Calculated properties

Calculations on Si₂GeO₆ in C2 with DFT (PBE) (remark: doubtful) yield a directionally averaged hole effective mass (harmonic mean) of 3.422 m_0. Calculations on CdNiY₂Mg in Cmmm with PET-OMat-S (machine-learned potential) yield a bulk modulus B of 56 GPa. With DFT (PBEsol), we obtain for L10 AlTi a density of states within about 0.2 eV of the Fermi energy of 0.888 states/eV per atom, a mean Fermi velocity ⟨vF⟩ of 3.737 10⁵ m/s, a GH of 73.08 GPa, an isotropic Young's modulus in the Voigt–Reuss–Hill (VRH) scheme of 182.4 GPa, a C11 of 210.9 GPa and a C12 of 61.25 GPa. In experiments on AlTi (γ, P4/mmm), the shear modulus is 70.1 GPa and the Young's modulus is 175 GPa. With DFT (PBEsol), we obtain for ScLiBa₂O₄ in P4/mmm a ΔHf of -2.75 eV/atom. With DFT (PBEsol), we obtain for VPd3 in Pm-3m (remark: not the ground state) a density of states within about 0.2 eV of the Fermi energy of 1.208 states/eV per atom, a mean Fermi velocity ⟨vF⟩ of 2.185 10⁵ m/s, a spin polarisation in the vicinity of the Fermi level of 89.20 % and a largest atomic spin magnetic moment of 1.358 μ_B. With r2SCAN meta-GGA, we obtain for Zn₃HgS₃Te in Cm a volume per atom of 23.1 Å^3/atom. Calculations on a free-standing 2D crystal of ordered Mo₀.₅W₀.₅S₂ (+1.5% uniaxial strain in its plane, at right angles to a shortest lattice vector) with HSEsol yield a theoretical minimum direct energy gap of 2.202 eV. Calculations on In3I2Br in P-6m2 with revPBE yield a conduction-band effective mass of 0.22 m_0. With DFT (PBEsol), we obtain for Sb₂FeGaO₆ in R3 (-2% biaxial strain in the (0001) plane) a relative change in the (0001) interplanar spacing of 0.740 %. Calculations on SnZn₃Pt₃Sb in Pmm2 (-0.75% biaxial strain in the (100) plane) with DFT (PBE) yield a distance from Sb to its farthest first-shell neighbor of 3.051 Å and a relative change in the (100) interplanar spacing of 1.106 %. Calculations on Sn₂NiAg₅ in Pmm2 (+1% uniaxial strain along [100]) with DFT-LDA yield a unit-cell parameter a of 4.611 Å, a b of 5.698 Å, a lattice constant c of 5.074 Å, a density of 10.41 g/cm3, a ⟨dNN⟩ of 2.776 Å and a shortest Ni–neighbor distance in the first coordination shell of 2.703 Å. Calculations on MnVRbO₆ in Imma (+1.5% biaxial strain in the (100) plane) with SevenNet-0 (machine-learned potential) yield a volume per atom of 14.3 Å^3/atom. With DFT (PBEsol), we obtain for PbTiLa in P6₃/mmc a theoretical electronic band gap of 0.00 eV. With vdW-DF, we obtain for monoclinic MnLi₂O₃ a directionally averaged hole effective mass (harmonic mean) of 3.147 m_0 and a largest atomic spin magnetic moment of 2.600 μ_B. In experiments on it, the ordered moment is 2.29 μB (monoclinic layered honeycomb, single crystal, for Mn, 10 K, single-crystal neutron diffraction). With DFT-LDA, we obtain for a free-standing 2D crystal of Sn₃ZrS₈ a conduction-band effective mass of 0.36 m_0. With r2SCAN meta-GGA, we obtain for CsH2PO4 in P21/m (-3% uniaxial strain along [001]) (remark: without LO-TO splitting) a highest phonon wavenumber at q = 0 (without LO–TO splitting) of 2947 cm⁻¹. In experiments on unstrained CsH2PO4 (P21), the highest zone-centre phonon is 2680 cm⁻¹ (80 K, Raman). With DFT-LDA, we obtain for rock-salt TiC in Fm-3m a density of states within about 0.2 eV of the Fermi energy of 0.146 states/eV per atom, a GH of 203.4 GPa, an isotropic Young's modulus in the Voigt–Reuss–Hill (VRH) scheme of 494.9 GPa, a C11 of 601.5 GPa, a C12 of 135.9 GPa and a C44 of 185.8 GPa. In the lab, it shows a shear modulus of 182 GPa (cubic, 293 K, polycrystal average from single-crystal data), a Young's modulus of 451 GPa (NaCl type, 298 K), a C11 of 513 GPa (single crystal, 298 K), a C12 of 113 GPa (NaCl structure) and a C44 of 175 GPa (NaCl structure). Calculations on MgZn2HgSe4 in Pmm2 with HSE06@PBE yield a theoretical minimum direct energy gap of 1.529 eV. With DFT-LDA, we obtain for Zn₂Cd₂S₃Se in P3m1 a conduction-band effective mass of 0.11 m_0. With DFT-LDA, we obtain for ZrO₂ in P4₂/nmc (+3% uniaxial strain along [110], other dimensions held) a theoretical minimum direct energy gap of 3.767 eV. Experiment gives ZrO2 (tetragonal, P42/nmc) a smallest direct gap of 5.87 eV (film, nanostructure, 5 nm layers in Al2O3 nanolaminate, Al2O3 absorption subtracted, optical transmission and reflection). With r2SCAN meta-GGA, we obtain for ordered Cd₀.₅Zn₀.₅O in P3m1 (remark: doubtful: the gap is so narrow that the bands may be crossed or inverted) a theoretical minimum direct energy gap of 0.098 eV. With DFT (PBE), we obtain for YbNaSe₂ in R-3m (-1% uniaxial strain along [1-100]) an average strain perpendicular to the loading direction of 0.245 %. With PET-OMat-S (machine-learned potential), we obtain for Cu (at 8 GPa) a volume per atom of 11.2 Å^3/atom. Measurements on Cu (Fm-3m) at ambient pressure find a volume of 11.60 Å³/atom (diffraction). Calculations on AgNaO in I4/mmm (started as I4/mmm) with LAK (remark: doubtful: it includes the strain energy of another functional's geometry) yield a ΔHf of -1.03 eV/atom.